Simulation summary

[PET-OMat-S (machine-learned potential)] diopside (calcium magnesium disilicate), -1.5% uniaxial strain along [010]: average volume per atom = 11.3 A^3/atom [lab value: unstrained CaMgSi2O6 (C2/c): volume 10.98 Å³/atom (diffraction)]
[rev-vdW-DF2] WMoSe4 (P-6m2): crystal density = 8.021 g/cm³, average nearest-neighbor distance = 2.543 Å, unit cell dimension a = 3.302 Å, cell parameter along the c axis = 13.06 Å, average distance from the Se site to its 3 nearest neighbors = 2.543 Å
[GFN1-xTB (tight binding)] Pb4SSeTe2 (C2): maximum phonon frequency at Γ (simulation cell) = 257.1 cm-1, ΔE vs. Pmm2 order = 9.315 meV atom⁻¹
[PW91] CaCuO2 (P4/mmm, No. 123): average volume per atom = 12.0 A^3/atom